Calculated properties

In experiments on bulk Fe (Im-3m), the band gap is 0 eV (a metal, no gap). At the AM05 level, bcc Fe(111) (Im-3m) (slab thickness = 7.2 Å) shows a computed band gap Eg of 0.00 eV.
According to PBEsol, Sn5Si4Ge (R3m) (remark: doubtful) has a density of states within about 0.4 eV of the Fermi energy of 0.183 states/eV per atom.
According to PBEsol, a slab cut parallel to the (001) plane of W2Mo (~14 Å thick, outermost W replaced by Ta) has an average distance from each atom to its closest neighbor of 2.702 Å, a separation of the outermost nuclei along the surface normal of 12.47 Å and a dNN between a substituted site and the rest of the film of 2.688 Å.
At the rSCAN level, ZrSi3O8(100) (Cmmm) (slab thickness = 9.1 Å) (remark: doubtful: it includes the strain energy of another functional's geometry) shows a surface energy per unit area of 1.28 J m-2.
At the PBE+D3(BJ) level, V_S^0 (2-fold site) in ordered P2S1.5Se1.5 (Cm) (30-atom supercell) shows a density of states within about 0.4 eV of the Fermi energy of 0.238 states/eV per atom.
At the PBEsol level, CaBrCl(110) (P2/m) (slab thickness = 10.6 Å) shows a computed band gap Eg of 4.52 eV.
At the rev-vdW-DF2 level, Mg3I5Cl (P31m) shows an atomic volume of 32.7 A^3/atom.
At the PBE level, the (11-20) surface of theta-TaN (P-6m2) (7.3 Å film) shows a density of states within about 0.2 eV of the Fermi energy of 0.536 states/eV per atom.
At the r2SCAN level, V_Ag^0 in TiAgAl2 (P4/mmm) (32-atom supercell) shows an avg. 1NN radial relaxation around the defect (+ outward, − inward) of -0.049 Å and a largest atomic shift in the host crystal of 0.052 Å.
According to r²SCAN+D3(BJ), O_N in AcN (P6_3mc) (1 out of 24) (remark: doubtful: it includes the strain energy of another functional's geometry) has a ΔE_sub of -3.30 eV.
According to SCAN, Ge4Si3C(010) (Cm) (slab thickness = 5.6 Å) has a density of states within about 0.2 eV of the Fermi energy of 0.117 states/eV per atom.
In experiments on La2O2S (P-3m1), the formation enthalpy is -1724 kJ/mol (powder, average of compiled experimental values). At the SevenNet-l3i5 (machine-learned potential) level, hexagonal La2O2S (P-3m1) shows an E_f of -3.20 eV per atom.